{"compound": "zinc-blende indium(III) phosphide(110) surface", "system": "slab thickness = 10.5 Å", "method": "LDA", "ionization potential [eV]": 5.37, "experimental value": "ionisation energy = 5.85 eV ((110) face, photoemission)"}
{"compound": "ordered Si2.5Ge1.5C(010) surface", "space_group": "Cm, No. 8", "system": "slab thickness = 3.5 Å", "method": "PBEsol", "ionization potential [eV]": 4.98}
{"compound": "tetragonal zirconium oxide(100) surface", "system": "slab thickness = 9.0 Å", "method": "PBE", "ionization potential [eV]": 5.11}
{"compound": "ZnHgSSe(11-20) surface", "space_group": "P3m1, No. 156", "system": "slab thickness = 6.1 Å", "method": "r2SCAN", "ionization potential [eV]": 6.10}
{"compound": "ordered W0.5Mo0.5Se2", "space_group": "Pmma, No. 51", "system": "2D slab, layer count 1", "method": "LDA", "ionization potential [eV]": 5.24}
{"compound": "Pb6S5Se(10-10) surface", "space_group": "P-3m1, No. 164", "system": "slab thickness = 7.4 Å", "method": "HSE06@PBE", "ionization potential [eV]": 5.55}
{"compound": "diamond cubic elemental silicon(001) surface", "system": "12.3 Å film with H-terminated surfaces", "method": "SCAN", "ionization potential [eV]": 5.22}
{"compound": "Al2InP3(010) surface", "space_group": "Imm2, No. 44", "system": "slab thickness = 17.8 Å", "method": "PBE+D3(BJ)", "ionization potential [eV]": 5.58}
{"compound": "ordered PbS0.8Se0.2(11-20) surface", "space_group": "R-3m, No. 166", "system": "slab thickness = 6.4 Å", "method": "BLYP", "ionization potential [eV]": 4.06}
{"compound": "wurtzite InN", "space_group": "P63mc", "system": "(10-10) surface, 12.2 Å film", "method": "LDA", "ionization potential [eV]": 5.39}
{"compound": "ordered Ga0.5Al0.5As", "system": "(11-20)-oriented slab, ≈8-Å-thick layer, film plane {110} in the underlying cubic frame", "method": "LDA", "ionization potential [eV]": 5.39}
{"compound": "gamma-indium(II) selenide", "space_group": "R3m, No. 160", "system": "2D slab, 3 layers thick", "method": "PBE+D3(BJ)", "ionization potential [eV]": 5.48}